| crystal | symmetry | case | functional | result | measured |
|---|---|---|---|---|---|
| MoCu | Pmma | - | r2SCAN | lattice constant a 4.361 angstrom; length of lattice vector b 2.626 angstrom; c-axis length 4.753 angstrom; D_calc 9.732 g/cm³; ⟨d_NN⟩ 2.600 angstrom; d_min(Mo–any atom) 2.626 angstrom | - |
| CuInSi2O6 | R3 | - | r2SCAN | lattice constant a 4.802 angstrom; c-axis length 14.68 angstrom; D_calc 5.616 g/cm³; ⟨d_NN⟩ 1.829 angstrom | - |
| C4H2N10O7 | Pc | 3 GPa | rVV10 | lattice constant a 7.584 angstrom; length of lattice vector b 7.876 angstrom; c-axis length 8.410 angstrom; D_calc 2.268 g/cm³; ⟨d_NN⟩ 1.247 angstrom; shortest C–neighbor distance in the first coordination shell 1.306 angstrom | C4H2N10O7 (Pc): a = 7.8 Å (single crystal, 173 K, single-crystal XRD, on the paper's own axes) |
| C10H8I2N2Pt | C2/c | 1.5 GPa | HSE06+D3 | lattice constant a 16.92 angstrom; length of lattice vector b 9.628 angstrom; c-axis length 7.238 angstrom; D_calc 3.641 g/cm³; ⟨d_NN⟩ 1.298 angstrom; shortest C–neighbor distance in the first coordination shell 1.080 angstrom | - |
| AlBN2 | P-4m2 | - | PBEsol | lattice constant a 2.793 angstrom; c-axis length 8.223 angstrom; D_calc 3.407 g/cm³; ⟨d_NN⟩ 1.711 angstrom; shortest N–neighbor distance in the first coordination shell 1.637 angstrom; maximum first-shell bond length around nitrogen 1.843 angstrom | - |
| Ar | Im-3m | at 2 GPa | HSE06+D3 | lattice constant a 3.969 angstrom; D_calc 2.122 g/cm³; ⟨d_NN⟩ 3.437 angstrom; d_min(Ar–any atom) 3.437 angstrom | Ar (fcc, Fm-3m) at ambient pressure: density 1.771 g/cm³ (0 K) |
| CaAuBi | P6_3mc | under biaxial strain of -1.5% in the (0001) plane | r2SCAN | lattice constant a 4.736 angstrom; c-axis length 7.982 angstrom; D_calc 9.553 g/cm³; ⟨d_NN⟩ 2.925 angstrom; shortest Au–neighbor distance in the first coordination shell 2.849 angstrom; maximum first-shell bond length around gold 3.192 angstrom | - |
| CFN | I4mm | 4 GPa | HSE06+D3 | lattice constant a 3.930 angstrom; c-axis length 5.137 angstrom; D_calc 1.884 g/cm³; ⟨d_NN⟩ 1.184 angstrom; average F-site bond length (first coordination sphere) 1.250 angstrom | - |
| MnB | Cmcm | - | PBEsol | lattice constant a 2.913 angstrom; length of lattice vector b 7.531 angstrom; c-axis length 2.936 angstrom; D_calc 6.781 g/cm³; ⟨d_NN⟩ 1.970 angstrom; shortest B–neighbor distance in the first coordination shell 1.801 angstrom | a = 3.01, b = 7.639, c = 2.942 Å (single crystal, single-crystal X-ray diffraction, on the paper's own axes); MnB (orthorhombic, Pnma): density 6.36 g/cm³ (theoretical density) |
| Zr2IrNi3Si4 | P-4m2 | - | r2SCAN | lattice constant a 3.846 angstrom; c-axis length 9.439 angstrom; D_calc 7.888 g/cm³; ⟨d_NN⟩ 2.386 angstrom | - |
| AgPt7 | R-3m | 2.5 GPa | r2SCAN | lattice constant a 2.769 angstrom; c-axis length 55.50 angstrom; D_calc 19.91 g/cm³; ⟨d_NN⟩ 2.769 angstrom; shortest Pt–neighbor distance in the first coordination shell 2.769 angstrom; maximum first-shell bond length around platinum 2.857 angstrom | - |
| TiTaRe3 | Fmm2 | 5 GPa | r2SCAN | lattice constant a 3.107 angstrom; length of lattice vector b 4.493 angstrom; c-axis length 21.78 angstrom; D_calc 17.20 g/cm³; ⟨d_NN⟩ 2.658 angstrom; shortest Ta–neighbor distance in the first coordination shell 2.713 angstrom | - |
| TiPd3 | Pmmn | -1.5% biaxial strain in the (001) plane | r2SCAN | lattice constant a 4.367 angstrom; length of lattice vector b 5.451 angstrom; c-axis length 4.931 angstrom; D_calc 10.39 g/cm³; ⟨d_NN⟩ 2.704 angstrom; shortest Pd–neighbor distance in the first coordination shell 2.699 angstrom | - |
| C20H19NO4 | P-1 | - | rVV10 | lattice constant a 9.242 angstrom; length of lattice vector b 9.885 angstrom; c-axis length 10.81 angstrom; D_calc 1.363 g/cm³; ⟨d_NN⟩ 1.158 angstrom; shortest N–neighbor distance in the first coordination shell 1.029 angstrom | - |
| AuSb3O6 | P2/m | 10 GPa | PBEsol | lattice constant a 3.749 angstrom; length of lattice vector b 5.465 angstrom; c-axis length 6.605 angstrom; D_calc 8.274 g/cm³; ⟨d_NN⟩ 2.074 angstrom; shortest O–neighbor distance in the first coordination shell 1.980 angstrom | - |
| V2Cr3 | I4/mmm | under biaxial strain of -3% in the (001) plane | r2SCAN | lattice constant a 2.788 angstrom; c-axis length 14.77 angstrom; D_calc 7.456 g/cm³; ⟨d_NN⟩ 2.435 angstrom; shortest V–neighbor distance in the first coordination shell 2.461 angstrom; maximum first-shell bond length around vanadium 2.945 angstrom | - |
| ordered TiCoSi0.5Ge0.5 | P2_1/m | 8 GPa | r2SCAN | lattice constant a 6.051 angstrom; length of lattice vector b 3.677 angstrom; c-axis length 6.830 angstrom; D_calc 6.870 g/cm³; ⟨d_NN⟩ 2.370 angstrom; mean bond length between the Co site and its 12 nearest neighbours 2.595 angstrom | - |
| FeCo6Pd | Pmm2 | - | PBEsol | lattice constant a 2.525 angstrom; length of lattice vector b 8.106 angstrom; c-axis length 4.346 angstrom; D_calc 9.629 g/cm³; ⟨d_NN⟩ 2.442 angstrom | - |
| Ru4Cu | Immm | under biaxial strain of +2.4% in the (001) plane | r2SCAN | lattice constant a 2.756 angstrom; length of lattice vector b 3.815 angstrom; c-axis length 13.01 angstrom; D_calc 11.36 g/cm³; ⟨d_NN⟩ 2.567 angstrom; shortest Ru–neighbor distance in the first coordination shell 2.542 angstrom | - |
| V2CrSi6 | C222 | - | r2SCAN | lattice constant a 4.474 angstrom; length of lattice vector b 7.791 angstrom; c-axis length 6.301 angstrom; D_calc 4.875 g/cm³; ⟨d_NN⟩ 2.456 angstrom; shortest Si–neighbor distance in the first coordination shell 2.449 angstrom | - |
| Pd2B | Pnnm | under biaxial strain of +1.5% in the (001) plane | r2SCAN | lattice constant a 4.791 angstrom; length of lattice vector b 5.209 angstrom; c-axis length 3.105 angstrom; D_calc 9.586 g/cm³; ⟨d_NN⟩ 2.109 angstrom; shortest Pd–neighbor distance in the first coordination shell 2.109 angstrom | Pd2B (Pnnm): a = 4.692, b = 5.127, c = 3.11 Å (diffraction, on the paper's own axes); unstrained Pd2B (anti-CaCl2 type, Pnnm): density 9.93 g/cm³ (calculated from lattice constants, X-ray) |
| Zr2Sn3Se10 | C2/m | +1.6% strain applied along the [010] axis | r²SCAN+D3(BJ) | lattice constant a 13.96 angstrom; length of lattice vector b 3.865 angstrom; c-axis length 14.68 angstrom; D_calc 5.574 g/cm³; ⟨d_NN⟩ 2.687 angstrom; shortest Zr–neighbor distance in the first coordination shell 2.640 angstrom | - |
| ReAu3Cu | C2/c | under biaxial strain of -1% in the (100) plane | PBEsol | lattice constant a 4.785 angstrom; length of lattice vector b 13.91 angstrom; c-axis length 4.719 angstrom; D_calc 18.14 g/cm³; ⟨d_NN⟩ 2.713 angstrom; shortest Cu–neighbor distance in the first coordination shell 2.690 angstrom | - |
| ordered Zr0.5Ti0.5Te2 | P2/m | +1% strain applied along the [001] axis | r²SCAN+D3(BJ) | lattice constant a 6.582 angstrom; length of lattice vector b 3.880 angstrom; c-axis length 6.805 angstrom; D_calc 6.207 g/cm³; ⟨d_NN⟩ 2.809 angstrom; shortest Ti–neighbor distance in the first coordination shell 2.787 angstrom | Zr0.5Ti0.5Te2 (P2/m): c = 6.55 Å (X-ray diffraction, on the paper's own axes) |